Computed values

FeMn3Pd3 (space group Cm)
functional: PBEsol+DMFT
remark: not the ground state
largest long-lived d-shell local moment in the paramagnetic state: 3.860 μB
largest instantaneous d-shell magnetic moment: 3.957 μB

Al2C3Zr5 (space group R-3m)
functional: MACE-MPA-0 (machine-learned potential)
cell volume per atom: 16.5 Å³ per atom

Cd2InNaSe4 (space group I-42m)
functional: evGW@r²SCAN
calculated energy band gap: 2.31 eV

SbTe (space group Fm-3m)
functional: DFT-PBEsol
cell volume per atom: 30.1 Å³ per atom

CuMoSe4 (space group P-1)
functional: DFT-HSE06
remark: doubtful: it includes the strain energy of another functional's geometry
E_form: -0.15 eV per atom

antimony trisulfide, ultrathin sheet, uniaxially strained by -1.6% along a shortest lattice vector
functional: DFT-r2SCAN
E_vac − E_VBM: 5.64 eV

GaInS3 (space group R3m)
functional: HSE06+D3(BJ)
calculated energy band gap: 1.16 eV
experiment: GaInS3 (P61): band gap = 2.73 eV (imaging spectroscopic ellipsometry)

Nb2Mo5 (space group I4/mmm), +1.6% uniaxial strain along [110]
functional: SevenNet-l3i5 (machine-learned potential)
energy relative to the unstrained structure: 1.105 meV/atom
uniaxial stress (tension positive): 1.351 GPa

Co3YZr2 (space group P4/mmm)
functional: PBEsol+DMFT
largest long-lived d-shell local moment in the paramagnetic state: 0.436 μB
largest instantaneous d-shell magnetic moment: 1.481 μB
effective mass enhancement: 1.617

PbCd4Se5 (space group Imm2)
functional: TM
electron effective mass: 0.76 m_0

NNbO5 (space group P4/nmm)
functional: DFT-PBEsol
directional harmonic mean hole mass ⟨1/m_h*⟩⁻¹: 2.044 m_0
arithmetic mean of the Voigt and Reuss shear moduli: 74.82 GPa
polycrystalline Young's modulus (Hill): 193.2 GPa
C11: 408.9 GPa
C12: 81.80 GPa

AuF6Ru (space group P-31c)
functional: DFT-PBEsol
net magnetization: 0.38 μB per atom

Mg5MnS6 (space group C2/m)
functional: DFT-PBEsol
remark: doubtful
electron effective mass: 0.83 m_0

Cl2Ge2O2Zn (space group C2/m)
functional: SevenNet-l3i5 (machine-learned potential)
remark: doubtful: it includes the strain energy of another functional's geometry
E_form: -1.08 eV per atom

Se2TeZn3 (space group I-4m2)
functional: PET-MAD-S 1.6 (machine-learned potential)
arithmetic mean of the Voigt and Reuss shear moduli: 28.22 GPa
polycrystalline Young's modulus (Hill): 72.32 GPa
C11: 99.06 GPa
C12: 23.35 GPa
C13: 43.17 GPa
C33: 78.76 GPa

Co3P2O8 (space group P-1)
functional: DFT (LDA)
max. atomic spin moment m_s: 2.590 μB
experiment: Co3P2O8 (P21/c): ordered moment = 3.49 μB (single crystal, for Co, 4.2 K, single-crystal neutron diffraction)

Ge2O5Zn (space group P-1)
functional: DFT-r2SCAN
E_form: -1.78 eV per atom

SnSi8C (space group R3m), -1.6% uniaxial strain along [11-20]
functional: DFT-PBEsol
density of electronic states g(E) within roughly 0.2 eV on either side of the Fermi level: 0.120 states/eV per atom
energy relative to the unstrained structure: 1.900 meV/atom
uniaxial stress (tension positive): -1.974 GPa

MnRh2Cd4 (space group P4/mmm)
functional: DFT-PBEsol
E_form: 0.07 eV per atom

Eu4In3Mg (space group R-3m)
functional: DFT-PBEsol
lowest ω_opt(Γ) (< 0 if imaginary): 49.63 cm^-1

Sc2InAlN4 (space group P4mm)
functional: PET-OMat-S (machine-learned potential)
cell volume per atom: 11.3 Å³ per atom

FeKO3 (space group Pm-3m), in the unit cell of KOsO3
functional: DFT-PBEsol
remark: doubtful
C12: 54.05 GPa

Ir7RhNi2 (space group P3m1)
functional: mBEEF
remark: doubtful: the average over energy may be far from the value at the Fermi level itself, and can even change the other way
density of electronic states g(E) within roughly 0.2 eV on either side of the Fermi level: 1.281 states/eV per atom

W2S3Se (space group R3m), -3.6% biaxial strain in the (0001) plane
functional: r²SCAN+D3(BJ)
calculated E_g^dir: 2.168 eV

C8H2Cl4O4 (space group C2/m), at 1.5 GPa
functional: BEEF-vdW
directional harmonic mean hole mass ⟨1/m_h*⟩⁻¹: 3.977 m_0

Mo12IrPt3 (space group Fm-3)
functional: SevenNet-0 (machine-learned potential)
lowest ω_opt(Γ) (< 0 if imaginary): 70.60 cm^-1

scheelite-type BaMoO4 (space group I41/a)
functional: DFT-HSE06
calculated E_g^dir: 5.711 eV
experiment: optical gap = 4.47 eV (scheelite, powder, ball-milled 30 min at 850 rpm, crystallite size 27 nm, UV-Vis absorption)

rhombohedral tungsten disulfide, +1% axial strain in the [1-100] direction
functional: rev-vdW-DF2
energy relative to the unstrained structure: 1.132 meV/atom
uniaxial stress (tension positive): 2.214 GPa

PbHgSe2 (space group R-3m)
functional: WC
density of electronic states g(E) within roughly 0.2 eV on either side of the Fermi level: 0.217 states/eV per atom
⟨v_F⟩: 4.550 10⁵ m/s

Pd5AuCu8 (space group Amm2), at 2.5 GPa
functional: DFT-PBEsol
remark: doubtful: it relaxed to a cell whose proportions differ from the given one's by over 8%
cell volume per atom: 12.7 Å³ per atom

AuFe2Nb3 (space group P4/mmm)
functional: DFT-HSE06
density of electronic states g(E) within roughly 0.2 eV on either side of the Fermi level: 0.600 states/eV per atom
electron spin polarization in an energy window around E_F: 21.73 %
max. atomic spin moment m_s: 2.949 μB

GeSSe3Sn (space group P2_1/m), under biaxial strain of +4.5% in the (100) plane, other dimensions fixed
functional: MACE-MPA-0+D3(BJ) (machine-learned potential)
energy relative to the unstrained structure: 35.94 meV/atom
mean biaxial stress (tension positive): 4.925 GPa